Ca3AsBrCl2 (P4/mmm)
functional: PET-MAD-S 1.6+D3(BJ) (machine-learned potential)
formation energy: -2.3 eV per atom

PtCoCu₂Al₆ (P3m1)
functional: mBEEF
remark: doubtful: it includes the strain energy of another functional's geometry
formation energy: -0.6 eV per atom

TiAu3 (Pmmn)
functional: MACE-MPA-0 (machine-learned potential)
formation energy: -0.3 eV per atom

Li₂Ba₂AsBi (Amm2)
functional: DFT-r2SCAN
formation energy: -1.1 eV per atom

CoRhPt₄ (Cmmm)
functional: MACE-MPA-0 (machine-learned potential)
formation energy: -0.1 eV per atom

CeTeF (P4/nmm)
functional: DFT-PBEsol
formation energy: -2.5 eV per atom

Ta₂Te₉ (C2/c)
functional: r²SCAN+D3(BJ)
formation energy: -0.2 eV per atom

LaNiRhSn2 (P4/nmm)
functional: DFT (LDA)
remark: doubtful: it includes the strain energy of another functional's geometry
formation energy: -0.7 eV per atom

Zn₂Pb₃SnS₆ (P3m1)
functional: PET-OMAD-S (machine-learned potential)
formation energy: -0.5 eV per atom

Sr₂CoPt₃Si₄ (P-4m2)
functional: AM05
formation energy: -0.8 eV per atom

Be₂SnGeBi₄ (I-4)
functional: DFT-r2SCAN
formation energy: 0.2 eV per atom

K3AlF6 (I4/m)
functional: DFT-HSE06
formation energy: -3.3 eV per atom
experimental value: K3AlF6 (I41/a): formation enthalpy = -3330 kJ/mol, or -3.45 eV/atom (298 K, thermochemical tables)

Ti₅Co₄Al (P4/mmm)
functional: DFT-r2SCAN
formation energy: -0.4 eV per atom

RuSb₄ (C222₁)
functional: r²SCAN+D3(BJ)
formation energy: -0.1 eV per atom

LuZn₂Ga (Cmcm)
functional: PET-OMat-S (machine-learned potential)
formation energy: -0.4 eV per atom

RbCrSnSe4 (P1), P1 order with 67% unlike pairs
functional: DFT-r2SCAN
formation energy: -0.9 eV per atom

TiIrCuAl₅ (P3m1)
functional: DFT-r2SCAN
formation energy: -0.5 eV per atom

Cs2LuInI6 (P4/mmm)
functional: DFT-r2SCAN
formation energy: -1.5 eV per atom

RbAlS2 (C2/c)
functional: PET-OMat-S+D3(BJ) (machine-learned potential)
formation energy: -1.4 eV per atom

Ba₂IrRhTa₂F₂ (P-4m2)
functional: DFT-PBEsol
formation energy: -1.1 eV per atom

HfMnRhFe (P-42m)
functional: SevenNet-l3i5 (machine-learned potential)
formation energy: -0.3 eV per atom

Zn₂Hf₂GeO₈ (C2/m)
functional: DFT (LDA)
formation energy: -2.7 eV per atom

LiNaBi₂Te₄ (Imma), Imma order with 46% unlike pairs
functional: DFT-r2SCAN
formation energy: -0.6 eV per atom

delafossite CuFeO₂
functional: DFT-r2SCAN
formation energy: -1.2 eV per atom
experimental value: formation enthalpy = -127.3 kcal/mol (single crystal, 298 K)